[DFT (PBE)] orthorhombic magnesium silicon nitride in Pna2₁, #33: lattice parameter a = 5.313 angstrom, b-axis length = 6.501 angstrom, unit-cell edge length c = 5.031 angstrom, crystallographic density D_x = 3.073 g/cm3, mean nearest-neighbour distance = 1.837 angstrom, separation of the closest pair of atoms = 1.746 angstrom; vs measured: a = 5.272, b = 6.473, c = 4.986 Å (300 K, time-of-flight neutron powder diffraction, on the paper's own axes), density 3.12 g/cm³ (X-ray density, X-ray powder diffraction)
[DFT (PBEsol)] orthorhombic In₂GaPAs₂ in Imm2, #44: lattice parameter a = 4.138 angstrom, b-axis length = 4.157 angstrom, unit-cell edge length c = 17.68 angstrom, crystallographic density D_x = 5.243 g/cm3, mean nearest-neighbour distance = 2.515 angstrom, separation of the closest pair of atoms = 2.423 angstrom
[r2SCAN meta-GGA] C3Si in P3m1, In substituting for Si, 1 in 9: lattice parameter a = 2.839 angstrom, unit-cell edge length c = 4.789 angstrom, average of the 4 shortest interatomic distances from the doping site = 2.035 angstrom, volume change per atom = 3.083 %
[DFT (PBEsol)] tetragonal iron chromium sulfide in I4₁/amd, #141, Co at the Cr position, on 1 of 8 sublattice sites: lattice parameter a = 6.820 angstrom, unit-cell edge length c = 9.636 angstrom, average of the 6 shortest interatomic distances from the doping site = 2.279 angstrom, volume change per atom = -1.692 %
[DFT (PBEsol)] tetragonal ordered W₀.₈₇₅Mo₀.₁₂₅ in P4̄m2, #115: lattice parameter a = 5.040 angstrom, unit-cell edge length c = 5.017 angstrom
[DFT (PBEsol)] rhombohedral ordered PbS₀.₂Se₀.₄Te₀.₄ in R3m, #160: lattice parameter a = 4.382 angstrom, unit-cell edge length c = 53.62 angstrom, crystallographic density D_x = 8.278 g/cm3, mean nearest-neighbour distance = 3.062 angstrom, separation of the closest pair of atoms = 2.982 angstrom
[DFT-LDA] trigonal SnGe₂SeTe₂ in P3m1, #156: lattice parameter a = 4.149 angstrom, unit-cell edge length c = 10.35 angstrom
[DFT (PBEsol)] trigonal SnGeSi in P3m1, #156, Ga at the Ge position (next to 3 Ge and 1 Sn), on 1 of 8 sublattice sites: lattice parameter a = 4.164 angstrom, unit-cell edge length c = 10.22 angstrom, average of the 4 shortest interatomic distances from the doping site = 2.526 angstrom, volume change per atom = -0.175 %
[PBE+D3(BJ)] tetragonal copper dialuminide in I4/mmm, #139: lattice parameter a = 2.741 angstrom, unit-cell edge length c = 11.19 angstrom; vs measured: a = 4.04, c = 5.8 Å (θ', tetragonal, precipitate in Al-Li alloys)
[DFT (PBE)] trigonal Cd₃Se₂Te in P3m1, #156, Sb at the Te position, on 1 of 4 sublattice sites: lattice parameter a = 4.451 angstrom, unit-cell edge length c = 11.12 angstrom, average of the 4 shortest interatomic distances from the doping site = 2.801 angstrom, volume change per atom = -0.265 %
[DFT (PBE)] tetragonal titanium tantalum oxide (TiTaO₄) in I4₁md, #109: lattice parameter a = 6.740 angstrom, unit-cell edge length c = 6.064 angstrom
[DFT (PBEsol)] rhombohedral ordered Mg₀.₆Zn₀.₄O in R3̄m, #166, P at the O position (next to 3 Mg and 3 Zn), on 1 of 20 sublattice sites: lattice parameter a = 3.030 angstrom, unit-cell edge length c = 37.49 angstrom, average of the 6 shortest interatomic distances from the doping site = 2.319 angstrom, volume change per atom = 4.549 %